DFT results

With HSE06 with spin-orbit coupling, we obtain for Cd3ZnTe4 [P-43m] a HSE06 direct–fundamental gap difference including SOC of 0.00 eV and a SOC-induced band gap narrowing (HSE06) of 0.30 eV.
With HSE, we obtain for breyite (CaSiO3) a theoretical VBM–CBM gap of 6.65 eV.
With Boltzmann equation in the hybrid HSE06, we obtain for BaTi(PO4)2 [C2/c] (temperature: 300) an orientation-averaged phonon thermal conductivity at room temperature calculated with the HSE06 hybrid functional of 1.73 W/m-K, a lattice thermal conductivity along the least conductive direction at room temperature (BTE, HSE06) of 1.08 W/m-K, a κ_ph anisotropy ratio (max/min, 300 K, HSE06-BTE) of 2.28, a mean ratio of phonon linewidth to phonon frequency at room temperature from the Boltzmann equation with HSE06 force constants of 3.87 % and a fractional contribution of the wave-like channel to κ_ph at room temperature (BTE, HSE06 force constants) of 25.60 %.
Calculations on ordered Mg0.75Cd0.25S [Pmn21] with r²SCAN yield a net magnetic moment μ of 0.00 Bohr magnetons per atom.
With Boltzmann equation in the hybrid HSE06, we obtain for FeNbO4 [C2/m] a fractional contribution of the wave-like channel to κ_ph at room temperature (BTE, HSE06 force constants) of 6.29 % and a mean ratio of phonon linewidth to phonon frequency at room temperature from the Boltzmann equation with HSE06 force constants of 2.44 %.
Calculations on Pm3Nb2N6 [I4/mmm] with r²SCAN (remark: 4f moments left out) yield a net magnetic moment μ of 0.00 Bohr magnetons per atom.
Calculations on HfTaC2 [R-3m] with r²SCAN yield a volume per atom of 11.7 Å³ per atom.
Experiment gives GaAlO3 (alloy, R-3c) a band gap of 6.45 eV (film, XPS energy-loss onset). With HSE, we obtain for GaAlO3 [Pna21] a theoretical VBM–CBM gap of 5.48 eV.
With GGA-PBEsol, we obtain for ScNi [Pm-3m] (wavelength: 250, thickness: 10) a colour coordinate b* of -2, a chroma C* of 3, an α_sol (flat surface) of 42 %, a light transmittance τ_v of a layer of thickness 10 nm under daylight illumination of 41 %, a hyperbolic window width ΔE of 0.00 eV and an absolute reflectance anisotropy between polarizations at 250 nm of 0 points.
With r²SCAN, we obtain for the (11-20) surface of Ti5VFe4 [R-3m] an E_surf of 2.43 J m⁻².
With r2SCAN+rVV10, we obtain for the (331) TiFeSb surface [F-43m] an E_surf of 1.85 J m⁻².
With r2SCAN+rVV10, we obtain for Li2Ba2ThS5 [C2/m] a volume per atom of 24.7 Å³ per atom.